DFT results

formula & symmetry & case & measured & theory & remark & result \\
\hline
SrAl2HfO6 & R32 & - & - & HSE06@PBE & - & calculated smallest direct gap 5.640 eV \\
NaCl-type CuO & - & at the lattice parameters of NiO & - & DFT (PBE) & doubtful & mean distance to the nearest neighbour 2.106 Å; mean distance from the Cu site to its 6 nearest neighbours 2.106 Å \\
orthorhombic Mg$_{5}$O$_{6}$Zn & Cmmm & biaxial ε$_{∥}$ = +1%, (001) plane & - & DFT (PBEsol) & - & energy relative to the unstrained cell 1.646 meV/atom; mean in-plane stress, positive in tension 3.006 GPa \\
trigonal GaInN$_{4}$Sc$_{2}$ & P3m1 & - & - & DFT (PBEsol) & - & hole mass (harmonic mean over directions) 0.618 m_e \\
tetragonal O$_{2}$Ru & P4$_{2}$/mnm & ε_[001] = +0.5%, uniaxial & - & DFT (PBEsol) & - & mean transverse strain -0.185 % \\
trigonal Al$_{2}$Ni & P-3m1 & biaxial ε$_{∥}$ = +0.5%, (0001) plane & - & DFT (PBEsol) & - & density of states within about 0.2 eV of the Fermi level 0.424 states/eV per atom; energy relative to the unstrained cell 0.564 meV/atom; mean in-plane stress, positive in tension 1.246 GPa \\
tetragonal CdHgSeTe & I-4m2 & - & - & DFT (PBE) & - & lattice constant a 9.107 Å; lattice constant c 12.90 Å; density 6.452 g/cm³; mean distance to the nearest neighbour 2.749 Å; shortest distance from Hg to another atom 2.745 Å \\
rhombohedral BiMnO$_{3}$ & R3 & - & BiMnO3 (monoclinic perovskite, C2): ordered moment = 3.2 μB (for Mn, 20 K, neutron powder diffraction) & DFT (PBE) & not the ground state; doubtful: the cells may differ in a second way, such as a distortion that only some of them made, so their differences needn't come from the stated change & largest spin moment on one atom 4.184 μB \\
B2 AlRu & Pm-3m & - & volume = 13.39 Å³/atom (diffraction) & RPBE & - & volume 13.8 Å³/atom \\
CdZnSn2O6 & R3 & - & - & GLLB-SC & - & hole mass (harmonic mean over directions) 3.433 m_e \\
tetragonal ordered Sc$_{0.5}$In$_{0.5}$N & P4/mmm & at 3 GPa & - & MS2 & - & calculated smallest direct gap 1.156 eV \\
monoclinic AlN$_{4}$Sc$_{2}$Y & P2/m & - & - & PET-MAD-S 1.6+D3(BJ) (machine-learned potential) & - & bulk modulus 190 GPa \\